Formula; Space group; System; Method; Remark; Highest-frequency Γ mode without LO–TO splitting [cm^-1]; experiment
NaLiSO4; I-4; on the lattice of NaLiSeO4; PBEsol; without LO-TO splitting; 1072; -
NaAlO₂; No. 122; on the lattice of NaGaO2; PBEsol; without LO-TO splitting; 763; -
Mg₄ScAg; No. 123; -; PBEsol; without LO-TO splitting; 249; -
K₂BaSnI₆; No. 146; -1.6% uniaxial strain along [11-20]; MACE-MPA-0 (machine-learned potential); without LO-TO splitting; 105; -
La6LuScO2; Fm-3m; +0.5% biaxial strain in the (001) plane; HSE06; without LO-TO splitting; 296; -
LiCa₂AgBr₆; No. 146; on the lattice of LiCa2AgCl6; r2SCAN; without LO-TO splitting; 323; -
beta-GaSe; P63/mmc; -; rev-vdW-DF2; without LO-TO splitting; 297; highest zone-centre phonon 306.4 cm⁻¹ (hexagonal layered (beta), single crystal, Raman scattering)
ZnCd₃S₄; No. 121; -; r2SCAN; without LO-TO splitting; 302; -
ScInS₃; No. 11; +0.75% uniaxial strain along [010]; r2SCAN+D3(BJ); without LO-TO splitting; 385; -
Li2O; P42/mnm; -3.6% biaxial strain in the (110) plane, other dimensions held; PBEsol; without LO-TO splitting; 775; unstrained Li2O (antifluorite, Fm-3m): highest zone-centre phonon 520 cm⁻¹ (powder, Raman spectroscopy)
GaPSe₄; No. 112; at 1.5 GPa; PET-OMat-S+D3(BJ) (machine-learned potential); without LO-TO splitting; 429; -
Zn₂Ga₂O₅; No. 160; on the lattice of Cd2Ga2O5; PBEsol; without LO-TO splitting; 562; -
Sr₃BeN₂O; No. 123; -; PBEsol; without LO-TO splitting; 1201; -
RuCuAl₂; No. 65; -; MACE-MPA-0 (machine-learned potential); without LO-TO splitting; 383; -
In2B2N2SbAs; Cm; -; PBEsol; without LO-TO splitting; 878; -
ZnSe; No. 160; -2% biaxial strain in the (0001) plane; HSE06; without LO-TO splitting; 243; unstrained ZnSe (zinc blende, F-43m): highest zone-centre phonon 205 cm⁻¹ (powder, 300 K, Raman scattering)
Li₂TiF₆; No. 162; -; PBEsol; without LO-TO splitting; 591; -
CuMn₂InS₄; No. 121; on the lattice of CuMn2InSe4; HSE06; without LO-TO splitting; 274; -
Cu3Au-type MnNi₃; -; +2% uniaxial strain along [110], other dimensions held; PET-OMat-S (machine-learned potential); without LO-TO splitting; 277; -
Ca₂LaTaO₆; No. 148; -1.6% biaxial strain in the (0001) plane; PBEsol; without LO-TO splitting; 771; -
LiBS₂; No. 122; -; vdW-DF2; without LO-TO splitting; 620; -
Cs₃SO₄H; No. 215; -; PBEsol; without LO-TO splitting; 1052; -
HfTaNb₂N₄; No. 99; -; PBEsol; without LO-TO splitting; 589; -
Y₂RuSi; No. 38; -; PBEsol; without LO-TO splitting; 344; -
Ge₂Sn₄Se₅Te; No. 156; -0.5% biaxial strain in the (11-20) plane; r2SCAN; without LO-TO splitting; 181; -
PtB; No. 194; -; PBEsol+SOC; without LO-TO splitting; 682; -
MgZrN₂; No. 166; -; r2SCAN; without LO-TO splitting; 642; -
Sr₂GeTe₂F₂; No. 115; -; PBEsol+SOC; without LO-TO splitting; 266; -
Sr₄SeTe₃; No. 65; -; PBEsol; without LO-TO splitting; 159; -
Pb₃SnTe₄; No. 65; -; PBEsol; without LO-TO splitting; 110; Sn0.25Pb0.75Te (alloy, Fm-3m): highest zone-centre phonon 35.7 cm⁻¹ (film, 300 K, infrared reflectivity)
CaAg; No. 63; on the lattice of YAg; HSE06; without LO-TO splitting; 201; -
Ir2Si; P-62m; -; r2SCAN; without LO-TO splitting; 449; -